Simulation summary

HSE06 run on Cs4RbKBi2 (P-62m, no. 189) finished: V/N = 55 Å3/atom
optB86b-vdW run on CuCoSn4 (I422) finished: V/N = 19 Å3/atom
PET-OMAD-S (machine-learned potential) run on 4BS (Pb5SO8), -1% (001) biaxial strain finished: V/N = 18 Å3/atom [observed: unstrained Pb5SO8 (P21/c): volume 17.52 Å³/atom (diffraction)]
PBEsol run on Mg2ZrTaN4 (Imma, no. 74), ordered, space group Imma, 62% unlike pairs finished: V/N = 11 Å3/atom